CoIr5Cu2Al6 (Pm) / r2SCAN (remark: doubtful) / mean atomic volume: 13.8 Å^3/atom
In3GaSe4 (Pm-3m) / r2SCAN / mean atomic volume: 24.1 Å^3/atom
RbNaMgO2 (C2/c) / HSE06 / mean atomic volume: 15.9 Å^3/atom
Y3Cu2Ag (P4/mmm) / r2SCAN / mean atomic volume: 21.8 Å^3/atom
Hg2Zn3STe4 (Cm) / PBEsol / mean atomic volume: 28.6 Å^3/atom
RhZn8 (I4/mmm) / PBEsol / mean atomic volume: 13.5 Å^3/atom
Zr3GeO (Cmcm) / r2SCAN / mean atomic volume: 16.8 Å^3/atom
Pt3Pd2Cu (P-3m1) / PBEsol / mean atomic volume: 14.3 Å^3/atom
Li2RaSiS4 (I-42m) / PET-MAD-S 1.6 (machine-learned potential) / mean atomic volume: 23.4 Å^3/atom
Ba2HgAsSb (P21/m) / r2SCAN / mean atomic volume: 37.1 Å^3/atom
Ti2Pt2AlSb (I-42d) / MS0 / mean atomic volume: 18.6 Å^3/atom
zircon-type praseodymium chromate(V) / PET-OMat-S (machine-learned potential) / mean atomic volume: 15.0 Å^3/atom [expt.: volume 14.45 Å³/atom (diffraction)]
Cs2LaBiSe4 (P2/m) / HSE06 / mean atomic volume: 35.2 Å^3/atom
SrMgIn3 (F222) / BLYP / mean atomic volume: 30.8 Å^3/atom
europium dicarbide (I4/mmm) / PBEsol / mean atomic volume: 15.5 Å^3/atom [expt.: EuC2 (C2/c): volume 18.70 Å³/atom (298 K, diffraction)]
Sr4LiHgPd8Sb6 (I-42m) / PET-OMAD-S (machine-learned potential) / mean atomic volume: 22.2 Å^3/atom
Ni8P (I4/mmm) / r2SCAN (remark: doubtful) / mean atomic volume: 10.4 Å^3/atom
NaAlSe2 (I-42d) / r2SCAN / mean atomic volume: 26.2 Å^3/atom [expt.: NaAlSe2 (C2/c): volume 24.88 Å³/atom (diffraction)]
In4AlP5 (I-4m2) / HSE06 / mean atomic volume: 24.5 Å^3/atom
Ni2CuAl2 (P3m1) / r2SCAN / mean atomic volume: 13.1 Å^3/atom
MgLaRhSi2 (F222) / r2SCAN / mean atomic volume: 18.9 Å^3/atom
Cu2Rh2Al7 (C2/m) / PBEsol / mean atomic volume: 14.1 Å^3/atom
CoNi2Pt2 (C2) / PET-OMat-S (machine-learned potential) / mean atomic volume: 12.9 Å^3/atom
Rb2TlBr3 (Immm) / HSE06 / mean atomic volume: 41.0 Å^3/atom